Simulation summary

Within hybrid DFT (HSE06), Sc2LiGa2 in P4/mbm is found to have a volume of 19.3 Å³ per atom.
As measured, C4N5S3 (P-1) at ambient pressure has a volume of 13.91 Å³/atom (293 K, diffraction). Within rVV10, C4N5S3 in P-1 (at 1.5 GPa) is found to have a volume of 12.7 Å³ per atom.